{"formula": "ordered Hf0.5Zr0.5", "sg": "R-3m", "case": "Sc_Hf, dopant: Sc, 12.5%", "xc": "DFT (PBE)", "electronic density of states near the Fermi level (within about 0.4 eV) [states/eV per atom]": 1.502}
{"formula": "hexagonal La2O2S(11-20) surface", "case": "thickness t = 6.0 Å", "xc": "HSE06@PBE", "computed minimum direct energy gap [eV]": 3.521}
{"formula": "Fe3O4", "sg": "F-43m", "xc": "hybrid DFT (HSE06)", "largest atomic spin magnetic moment [Bohr magnetons]": 3.826, "expt.": "Fe3O4 (Fd-3m): ordered moment 3.82 μB (for Fe, A site, polarized neutron diffraction)"}
{"formula": "Zn3SSeTe", "sg": "P3m1", "xc": "PBE+D3", "computed largest Eg near the Fermi energy [eV]": 0.451, "computed HOMO-LUMO gap [eV]": 0.451}
{"formula": "BiTaSe4", "sg": "Cm", "xc": "PBE+D3(BJ)", "E_form [eV/atom]": -0.41}
{"formula": "YNiRh4", "sg": "Cmmm", "xc": "DFT (PBEsol)", "E_form [eV/atom]": -0.28}
{"formula": "ordered InSe0.5S0.5", "sg": "P-3m1", "case": "2D sheet, 2L", "xc": "PBE+D3(BJ)", "electron affinity [eV]": 4.79}
{"formula": "wurtzite GaN", "sg": "P63mc", "case": "(10-10) surface, 8.4 Å film", "xc": "DFT (PBE)", "computed bandgap [eV]": 1.50, "expt.": "bulk GaN (wurtzite, P63mc): band gap 3.39 eV (298 K)"}
{"formula": "Si6C5Ge", "sg": "Pmm2", "case": "neutral Ge_i, vs. pure elements, 48 atoms/cell", "xc": "r²SCAN+rVV10", "E_f [eV]": 5.76}
{"formula": "γ-Ba4Ta2O9", "sg": "P63/m", "xc": "DFT (PBEsol)", "E_form [eV/atom]": -3.03}
{"formula": "CdHfO3", "sg": "R3c", "xc": "DFT (PBEsol)", "unit-cell parameter a [Å]": 5.522, "lattice constant c [Å]": 14.33, "theoretical density [g cm⁻³]": 8.925, "⟨dNN⟩ [Å]": 2.082, "average nearest-neighbor distance around Hf (CN = 6) [Å]": 2.082}
{"formula": "Zn2SSe", "sg": "R3m", "case": "(11-20) surface, 5.9 Å film", "xc": "revPBE+D3(BJ)", "ionization potential [eV]": 5.77}
{"formula": "CaCr2O4", "sg": "I41/amd", "case": "Pt_Cr, 1-in-8 replacement", "xc": "DFT (PBEsol)", "total spin moment per cell [Bohr magnetons]": 20, "largest atomic spin magnetic moment [Bohr magnetons]": 2.837}
{"formula": "hexagonal perovskite RbNiCl3", "xc": "DFT (r2SCAN)", "remark": "not the ground state", "largest atomic spin magnetic moment [Bohr magnetons]": 1.573, "expt.": "ordered moment 1.2 μB (for Ni, neutron diffraction)"}
{"formula": "Hf2S3O(001) surface", "sg": "P21", "case": "thickness t = 6.6 Å", "xc": "DFT (PBE)", "computed minimum direct energy gap [eV]": 1.686}
{"formula": "Ti3Pd5(110) surface", "sg": "P4/mmm", "case": "thickness t = 9.3 Å", "xc": "MEAM (force field)", "surface energy per unit area [J/m2]": 1.99}
{"formula": "Cu2InAlO4(10-10) surface", "sg": "P-3m1", "case": "thickness t = 8.1 Å", "xc": "DFT (PBE)", "ionization potential [eV]": 4.89}
{"formula": "beta-Sn3N4(0001) surface", "sg": "P63/m", "case": "thickness t = 8.7 Å", "xc": "DFT (PBE)", "electron work function [eV]": 5.72}
{"formula": "Nb2W2S5Se3", "sg": "P3m1", "case": "Bi_S (site 1 of 5), 1-in-15 replacement", "xc": "optB88-vdW", "electronic density of states near the Fermi level (within about 0.4 eV) [states/eV per atom]": 0.332}
{"formula": "beta-CuI(10-10) surface", "sg": "P63mc", "case": "thickness t = 14.5 Å", "xc": "hybrid DFT (HSE06)", "computed bandgap [eV]": 2.88, "expt.": "bulk CuI (sphalerite, F-43m): band gap 3.06 eV (298 K)"}
{"formula": "SrLaGaO4", "sg": "Imm2", "case": "neutral Ga_Sr, -1.5% biaxial strain in the (100) plane, 35-atom supercell", "xc": "DFT (PBEsol)", "computed largest Eg near the Fermi energy [eV]": 1.847, "computed HOMO-LUMO gap [eV]": 0.539}
{"formula": "palladosilicide (Pd2Si)", "case": "(10-10) surface, thickness t = 16.7 Å", "xc": "DFT (r2SCAN)", "electronic density of states near the Fermi level (within about 0.2 eV) [states/eV per atom]": 0.203}
{"formula": "InN", "case": "Ge_In, 1-in-18 replacement", "xc": "SevenNet-0 (machine-learned potential)", "substitution energy E_sub [eV]": -0.29}
{"formula": "MoSSe", "sg": "P63mc", "case": "2D sheet, 2L", "xc": "DFT (r2SCAN)", "remark": "doubtful", "ionization potential [eV]": 4.64}
{"formula": "Sn2Pb3Si3", "sg": "Pm", "xc": "DFT-LDA", "E_form [eV/atom]": 0.26}
{"formula": "In6P3SbAs2", "sg": "P31m", "xc": "HSE06+D3(BJ)-ATM", "computed minimum direct energy gap [eV]": 0.622}
{"formula": "Ru4Cu3Ag", "sg": "R-3m", "xc": "PET-OMAD-S (machine-learned potential)", "elastic stiffness constant C44 [GPa]": 80.90, "Γ-point frequency of the computational cell's topmost phonon branch [1/cm]": 269.8, "mixing energy relative to RuCu and RuAg in the R-3m structure [meV per atom]": 24.02, "Poisson's ratio νH in the Hill approximation": 0.349, "longitudinal wave speed cL in a polycrystal [km s⁻¹]": 5.453, "speed of sound (shear waves, polycrystal) [km s⁻¹]": 2.624}
{"formula": "CdZnSe2", "sg": "R3m", "case": "(11-20) surface, 16.8 Å film", "xc": "RPBE", "ionization potential [eV]": 5.58}
{"formula": "Ga2AlAs3", "sg": "Imm2", "xc": "PET-OMAD-S (machine-learned potential)", "E_form [eV/atom]": -0.35}
{"formula": "IrAl5Cu", "sg": "P-6m2", "case": "Au substituting for Al (site 6 of 6), 3.33% Au", "xc": "DFT (PBEsol)", "electronic density of states near the Fermi level (within about 0.4 eV) [states/eV per atom]": 0.374}
{"formula": "SnPtSe4", "sg": "P2/m", "case": "2D sheet, layer count 1", "xc": "r²SCAN+SOC", "remark": "doubtful: it includes the strain energy of another functional's geometry", "E_form [eV/atom]": -0.41}
{"formula": "zinc-blende ZnS", "sg": "F-43m", "xc": "r²SCAN+D3(BJ)", "computed bandgap [eV]": 2.79, "expt.": "band gap 3.68 eV (zincblende, 300 K)"}